DFT results

We ran HSE06 on Hf4Pd2AgAu5 (space group I4mm) (I4mm order with 40% unlike pairs) and found that its DOS near E_F (about ±0.4 eV) is 0.201 states/eV per atom.
When AsSe2 (space group R-3m) is calculated with LDA, the DOS near E_F (about ±0.2 eV) is 0.546 states/eV per atom.
We ran r2SCAN+rVV10 on Ti2S3Se (space group P3m1) (remark: doubtful: it includes the strain energy of another functional's geometry) and found that its enthalpy of formation is -1.3 eV per atom.
We ran r²SCAN on In2Sb2Se3Te3 (space group Imm2) and found that its enthalpy of formation is -0.1 eV per atom.
We ran LDA on Rb2Pt3S4 (space group Fmmm) (-3% (001) biaxial strain, out-of-plane dimension fixed) and found that its calculated minimum direct band gap is 1.206 eV.
Measurements on unstrained BiFeO3 (R3c) find a volume of 12.40 Å³/atom (10 K, diffraction). When T-phase BFO (+3% [100] uniaxial strain) is calculated with rev-vdW-DF2, the cell volume per atom is 13 Å³/atom.
We ran SCAN on monoclinic NbTe2 (space group C2/m) and found that its DOS near E_F (about ±0.2 eV) is 0.407 states/eV per atom.
When Sr2FeIr4Ge3 (space group P-4m2) (+1.5% [110] uniaxial strain) is calculated with GGA-PBEsol, the net magnetization is 0.3 μB per atom.